Simulation summary

Calculations on Pb₂SnCGe₂(100) (I-4m2) (d_slab = 4.2 Å) with PBEsol yield a surface formation energy of 0.5 J m-2.
With PBE+D3(BJ), we obtain for a nanosheet of NbCoTe₂ (niobium cobalt telluride) (P2₁/c) (1-layer) a formation enthalpy of -0.2 eV/atom.
With r2SCAN, we obtain for Bi2Cl5F (I4/mmm) a hole effective mass (harmonic mean over directions) of 0.137 m_0.
Calculations on a (100)-oriented slab of AgAl₃ intermetallic (film thickness ~10 Å, {111}-oriented with respect to the parent cubic axes) with WC yield a N(E) within ~0.2 eV of EF of 0.346 states/eV per atom.
With PET-OMat-S (machine-learned potential), we obtain for CoPdNi intermetallic (I4mm) an average volume per atom of 12 Å^3/atom.
With PBE+D3(BJ), we obtain for a nanosheet of PbSnO₂ (lead tin oxide) (P4/nmm) (4 layers thick) a valence band maximum below the vacuum level of 4.7 eV.
With HSE06@PBE, we obtain for the (010) surface of AlInGa4As6 (Cm) (18.2 Å film) an EA of 3.9 eV.
With PW91, we obtain for a neutral B vacancy (next to 6 B) in B6P (R-3m) (28-atom cell) a calculated largest gap near EF of 0.782 eV and a calculated electronic gap between occupied and empty levels of 0.000 eV. As measured, undoped B6P (R-3m) has a band gap of 3.3 eV (300 K, indirect).
Calculations on the (010) surface of Ga₂AlAs₃ (gallium aluminum arsenide) (Imm2) (d_slab = 12.1 Å) with LDA (remark: doubtful: it includes the strain energy of another functional's geometry) yield a surface formation energy of 0.8 J m-2.
With PBE, we obtain for W₂Mo₅ intermetallic (C2/m) (remark: without LO-TO splitting) a highest optical phonon frequency at Γ of 244 cm^-1.
Calculations on the (001) surface of alpha-MoSi2 (I4/mmm) (3.9 Å film) with PBE (remark: doubtful: it includes the strain energy of another functional's geometry) yield a surface formation energy of 2.3 J m-2.
With HSE03, we obtain for a nanosheet of SnSe₂ (tin selenide) a valence band maximum below the vacuum level of 6.5 eV.
Calculations on the (010) surface of HfSiO4 (Cmmm) (9.8 Å film) with r2SCANh yield an EA of 5.2 eV.
Calculations on SnSSe (P63mc) (under +1.6% of biaxial strain in the (0001) plane (on the ordered crystal's own axes)) with PBE+D3(BJ) yield a calculated largest gap near EF of 0.442 eV and a calculated electronic gap between occupied and empty levels of 0.442 eV. Experimentally, SnSSe (alloy, P-3m1) has a band gap of 1.59 eV (nanostructure, diffuse reflectance).
Calculations on RuNiGe₂ (ruthenium nickel germanide) (P2₁) with MACE-MPA-0 (machine-learned potential) (remark: without LO-TO splitting) yield a highest optical phonon frequency at Γ of 250 cm^-1.
With LDA, we obtain for a neutral Cu interstitial in Si13C3 (Pm) (32-atom cell) a N(E) within ~0.4 eV of EF of 0.147 states/eV per atom.